DFT results

Fe5Al4(210) surface [I4/mmm, no. 139] by DFT-r2SCAN → surface energy 2.0 J/m²
ordered Hf0.5Zr0.5O2 [P-4m2, no. 115], carriers: electrons by HSE06 with spin-orbit coupling where it matters, over all directions → electron effective mass 0.94 electron masses
Ba5Sc6O14 [Cmc21, no. 36] by DFT-HSE06 → computed least direct gap 5.06 eV, computed band gap with spin-orbit coupling 5.05 eV
HoPdSn [Pnma, no. 62] by DFT-r2SCAN → volume 22 Å³ per atom; vs experiment: volume = 21.37 Å³/atom (diffraction)
rhombohedral perovskite lanthanum aluminate by DFT-r2SCAN → bulk modulus 201 GPa; vs experiment: bulk modulus = 195.8 GPa (average of Carpenter et al.'s measured elastic constants)
κ-Co3AlC [Pm-3m, no. 221] by DFT-r2SCAN → shear modulus 122 GPa, Young's modulus 310 GPa
chalcopyrite NaPN2 by r²SCAN+rVV10 → magnetic moment 0.0 μB per atom
PbGe7O16 [Immm, no. 71] by DFT-r2SCAN → binding energy of a hydrogen-like acceptor 140.0 meV, orbital radius of a hydrogen-like acceptor 3.5 Å, binding energy of a hydrogen-like donor 15.8 meV, orbital radius of a hydrogen-like donor 29.4 Å, static permittivity that screens a point charge 15.5
Ba3TaAs3O [Pnma, no. 62] by DD-r²SCANH with spin-orbit coupling → computed band gap 2.0 eV
Fe3CoGa(010) surface [Cm, no. 8], slab: large by RPBE → adsorption energy of H by RPBE -0.60 eV, adsorption energy of CH3 by RPBE 0.58 eV, adsorption energy of H less that of CH3 by RPBE -1.18 eV
orthorhombic strontium stannate(120) surface [Pnma, no. 62] by r²SCAN+rVV10 → surface energy 1.7 J/m²
Ga2TeS2 [I41md, no. 109] by derived from HSE06, and from the study of self-trapping (r²SCAN, with the carrier's self-interaction removed), with any spin-orbit correction → computed band gap, with any spin-orbit shift, less the depth of the self-trapped hole's level 2.61 eV
AsSeS5 [P1, no. 1] by r²SCAN+rVV10 → exfoliation energy 12.2 meV/Å²
Ti6Co5 [Cmmm, no. 65] by DFT-r2SCAN → density 6.26 g/cm³, energy above competing phases 101 meV/atom, cohesive energy 4.97 eV/atom, states at Fermi level 0.70 per eV per atom
SrLaScTiO6 [Pc, no. 7], NSP calculation by DFT-r2SCAN → bulk modulus 175 GPa
Hf24MnSi15 [Imm2, no. 44] by DFT-r2SCAN → density 10.97 g/cm³, energy above competing phases 36 meV/atom, cohesive energy 6.43 eV/atom, states at Fermi level 0.61 per eV per atom